Calculated properties

As4Ba8Br3Cl (R-3m) was studied in HSE06 hybrid DFT, where its calculated band-gap energy (incl. SOC) equals 1.70 eV.
Within r2SCAN meta-GGA, iron copper antimonide (FeCuSb6) (C2/m) is found to have a calculated band-gap energy (incl. SOC) of 0.00 eV.
intermetallic InSn2Bi (R3m) was studied in HSE06 hybrid DFT, where its calculated band-gap energy (incl. SOC) equals 0.00 eV.
ScV6Sn6 (P6/mmm) was studied in r2SCAN meta-GGA, where its calculated band-gap energy (incl. SOC) equals 0.00 eV. As measured, it has a band gap of 0 eV (metallic, no gap).